Crystal & Symmetry & Case & Functional & Remark & Result & experiment \\
\hline
Y3Ru2Zn4 & C2/m & - & HSEsol & - & density of states within about 0.2 eV of the Fermi energy 0.413 states/eV per atom & - \\
Ba2AuO2I & R-3m & - & DFT-LDA & doubtful & hole effective mass (harmonic mean over directions) 3.354 m_0 & - \\
Mo$_{4}$Cr$_{3}$WMn$_{4}$In$_{4}$ & P-43m, no. 215 & - & DFT (PBEsol) & - & E$_{form}$ 0.4 eV per atom & - \\
Cd$_{5}$HgSe$_{4}$Te$_{2}$ & P3m1, no. 156 & - & r2SCAN meta-GGA & doubtful: the gap is so narrow that the bands may be crossed or inverted & calculated lowest direct bandgap 0.130 eV & - \\
Hf2MoSe3Te3 & P3m1 & - & DFT-LDA & doubtful: it includes the strain energy of another functional's geometry & E$_{form}$ -0.7 eV per atom & - \\
BGa$_{2}$Sb$_{3}$As$_{6}$ & P3m1, no. 156 & - & DFT-LDA & - & density of states within about 0.4 eV of the Fermi energy 0.288 states/eV per atom & - \\
CO2 & Pnma & - & rev-vdW-DF2 & - & volume 15 Å3/atom & CO2 (Pa-3): volume 14.82 Å³/atom (150 K, diffraction) \\
LaAuSe2 & Pc & - & r2SCAN meta-GGA & - & electron effective mass 0.60 m_0 & - \\
Rb2PuO2Cl4 & C2/m & - & optB88-vdW+U+SOC & - & magnetic moment per atom 0.2 μ_B/atom & - \\
Hf$_{2}$Co$_{3}$Si & P6$_{3}$/mmc, no. 194 & - & optB86b-vdW & - & density of states within about 0.4 eV of the Fermi energy 0.820 states/eV per atom & - \\
ScAgSe$_{2}$ & C2/m, no. 12 & - & DFT (PBEsol) & doubtful & ε(0) 20 & - \\
RuRh$_{2}$In$_{3}$ & I4/mmm, no. 139 & I4/mmm-ordered, unlike-pair fraction 56% & DFT (PBEsol) & - & E − E(P4/mmm ordering) -9.081 meV atom⁻¹ & - \\